| Crystal | Symmetry | Functional | Remark | Result | expt. |
|---|---|---|---|---|---|
| interface of InGaP (In content 31.25%) with AlAsP (P content 6.25%) (substrate: GaAs(001)) | - | HSE06 with spin–orbit coupling | - | electron barrier from In0.3125Ga0.6875P into AlAs0.9375P0.0625 -0.147 eV; hole barrier from In0.3125Ga0.6875P into AlAs0.9375P0.0625 0.174 eV; computed band gap Eg of In0.3125Ga0.6875P 1.96 eV; computed band gap Eg of AlAs0.9375P0.0625 1.99 eV | - |
| Pm-3m HoMg(110) deposited on I-42d AgInTe2(110) | - | r2SCAN+rVV10 | - | minimum atom–atom distance between film and substrate 2.79 Å; interface dipole (ID) -0.568 eV | - |
| Pnma SrCaSn(101)/Fm-3m BaSe(100) interface | - | r2SCAN+rVV10 with HSE06 band edges | - | hole barrier from SrCaSn into BaSe 2.32 eV; electron barrier from BaSe into SrCaSn 0.267 eV | - |
| Yb/ZnS(110) interface | - | r2SCAN with HSE06 band edges | this method failed a lab check: a barrier's change between two contacts on one III–V crystal; this method failed a lab check: a barrier's change between two nitrides or other such compounds on Si or Ge | Schottky barrier height for electrons 0.810 eV; Schottky barrier height for holes 2.55 eV | - |
| Sb2Te2Se on Bi2Te3 | - | r2SCAN+rVV10 | - | interface binding energy 14.9 meV/Å²; interlayer distance d 3.56 Å; interfacial dipole shift 0.0191 eV | - |
| Ga(010) on YOF(0001) (rhombohedral oxyfluoride structure) | - | r2SCAN+rVV10 | - | equilibrium interfacial distance d0 2.11 Å | - |
| Pt(111) on YTaO4(−111) (M′-fergusonite structure) | - | r2SCAN+rVV10 | this method failed a lab check: a work of adhesion's change between two substrates | ideal work of separation 1.09 J/m²; work of adhesion (lesser of the work of separation and twice the metal surface energy) 1.09 J/m²; angle of contact 119 deg | - |
| Pnma NdBO3(011)/C2/m Ga2O3(100) interface | - | r2SCAN+rVV10 with HSE06 band edges | 4f levels left out | hole barrier from NdBO3 into Ga2O3 0.850 eV; electron barrier from Ga2O3 into NdBO3 3.11 eV | - |
| Pm-3m TiRu(100) deposited on I-4 Cu2ZnGeTe4(001) | - | r2SCAN+rVV10 | - | minimum atom–atom distance between film and substrate 2.50 Å; interface dipole (ID) -0.781 eV | - |
| film of W3Nb on amorphous Al2O3 | - | r2SCAN with HSE06 band edges | a learned potential made the glass; doubtful | Schottky barrier height for holes 4.28 eV | - |
| CoAl(110)/orthorhombic perovskite-structured LaScO3(100) | - | r2SCAN+rVV10 with HSE06 band edges | - | Schottky barrier height for electrons 2.53 eV | - |
| basic lead chromate (Pb2CrO5) | C2/m | HSE06 | - | computed Eg 2.47 eV | Pb2CrO5 (C2/m): band gap = 2.4 eV (film, spectral photoconductivity) |
| P-3m1 TiTe2(0001) deposited on F-43m GaN(111)A | - | r2SCAN+rVV10 | - | minimum atom–atom distance between film and substrate 1.94 Å; interface dipole (ID) 0.151 eV | - |
| P63/mmc C(0001) contact on Fd-3m Ge(100) | - | r2SCAN+rVV10 with HSE06 band edges | this method failed a lab check: a barrier's change between two metals on one substrate | Schottky barrier height for electrons 0.781 eV; Schottky barrier height for holes -0.110 eV | - |
| Fm-3m PbS(111)/Fm-3m PbF2(111) interface | - | r2SCAN+rVV10 with HSE06 band edges | - | hole barrier from PbS into PbF2 3.57 eV; electron barrier from PbF2 into PbS -1.41 eV | - |
| I4/mmm In(101) deposited on Pnma IrGe(001) | - | r2SCAN+rVV10 | - | ideal work of separation 1.91 J/m²; minimum atom–atom distance between film and substrate 2.68 Å; work function difference (In minus IrGe) -0.832 eV | - |